Task: estimate the DD-r²SCANH result for triclinic Ge₄RuP₄ in P1 (+3% biaxial strain in (001), no Poisson relaxation).
Answer: calculated band gap 1.39 eV

Task: estimate the HSE06 result for tetragonal Al₅CuAg₄ in P4/mmm.
Answer: calculated band gap 0.00 eV

Task: estimate the r²SCAN result for In4Si3GeO14 in Pm.
Answer: calculated band gap 2.81 eV

Q: What does GW (G0W0 from HSE06) give for orthorhombic Sn₄SrSe₂S₃ in Immm (lattice fixed to that of SrPb₄Se₂S₃)?
A: The calculated band gap is 0.71 eV.

Q: What does HSE06 give for rhombohedral TaCu₃Se₃Te in R3m?
A: The calculated band gap is 2.18 eV.

Q: What does HSE12 give for orthorhombic Sc₂GeO₅ in Cmc2₁ (lattice fixed to that of Sc₂SiO₅)?
A: The calculated band gap is 5.95 eV.

Q: What does r²SCAN give for NaLaAuBi in F-43m?
A: The calculated band gap is 0.39 eV.

Task: estimate the MS0 result for tetragonal Ru₃Zr₂Hf in P4/mmm.
Answer: calculated band gap 0.00 eV

Task: estimate the HSE06 result for trigonal GaIn₂N₃ in P3̄m1 (P = 5 GPa).
Answer: calculated band gap 1.70 eV

Q: What does HSE06+D3(BJ) give for monoclinic ordered In₀.₅Ga₀.₅S₀.₇₅Se₀.₂₅ in Cm (+3% biaxial strain in (100), no Poisson relaxation)?
A: The calculated band gap is 1.29 eV.

Measurements on Ga0.75Al0.25N (alloy, P63mc) find a band gap of 3.95 eV (film, 106 nm, 300 K, spectroscopic ellipsometry).
Q: What does SCAN0 give for monoclinic ordered Ga₀.₇₅Al₀.₂₅N in Cm?
A: The calculated band gap is 2.57 eV.

Q: What does PBE0+SOC give for cubic IrNbSi in F4̄3m (lattice fixed to that of NbIrGe)?
A: The calculated band gap is 1.83 eV.

Q: What does DD-r²SCANH give for tetragonal ordered Zn₀.₅Cd₀.₅S in P4̄m2?
A: The calculated band gap is 3.05 eV.

In the lab, Na3InP2 (P21/c) shows a band gap of 1.37 eV (powder, UV-Vis reflectance).
Q: What does DSH give for Na3InP2 in Ibam?
A: The calculated band gap is 1.79 eV.

Q: What does vdW-DF2 give for monoclinic ordered Cd₀.₅Hg₀.₅Se₀.₅S₀.₂₅Te₀.₂₅ in Pm?
A: The calculated band gap is 0.00 eV.

Q: What does GGA-PBEsol give for trigonal AlIn₅P₄As₂ in P3m1 ((0001) in-plane biaxial strain of +1.6%)?
A: The calculated band gap is 0.40 eV.

Q: What does HSE12s give for tetragonal ZnCuZr₂ in P4/mmm (lattice fixed to that of Zr₂AuZn)?
A: The calculated band gap is 0.00 eV.

Q: What does TPSSh give for triclinic SbBr₃ in P1̄ (P = 2 GPa)?
A: The calculated band gap is 2.60 eV.

Q: What does HSE06 give for InScB2N4 in I-42m?
A: The calculated band gap is 3.32 eV.

As measured, MgGeN2 (Pna21) has a band gap of 4.28 eV (film, optical transmittance).
Task: estimate the r²SCAN result for tetragonal MgGeN₂ in I4̄2d.
Answer: calculated band gap 3.16 eV

Task: estimate the GGA-PBEsol result for TiV2Si2 in P4/mbm.
Answer: calculated band gap 0.00 eV

Task: estimate the r²SCAN+D3(BJ)-ATM+SOC result for AgAuBr2Cl2 in P-1.
Answer: calculated band gap 0.61 eV

Q: What does HISS give for tetragonal SbAlO₂S in P4mm?
A: The calculated band gap is 2.38 eV.

Task: estimate the r²SCAN+SOC result for Cs2AgTlCl4F2 in I4/mmm.
Answer: calculated band gap 0.53 eV